Calculated properties

Compound	Space group	experiment	Theory	Result
Y3Pd4Zn7	C2/m, #12	-	DFT (r2SCAN)	avg. Bader charge (Y) 1.74 e; avg. Bader charge (Pd) -1.14 e; avg. Bader charge (Zn) -0.09 e
Rb2WS4	Pnma, #62	volume 29.87 Å³/atom (diffraction)	r²SCAN+rVV10	cell volume per atom 29.8 A^3/atom
In4Sn3	R-3m, #166	-	DFT (r2SCAN)	lightness in the CIE L*a*b* color space 95; a* coordinate in CIELAB color space 0.00; b* 0.00; C* 0.00
KOsOF4	C2/m, #12	-	DFT (r2SCAN)	E_above_hull 0.0 meV/atom; atomization energy per atom 4.43 eV atom⁻¹; crystal density 5.36 g/cm3; ΔHf (incl. SOC) -2.241 eV atom⁻¹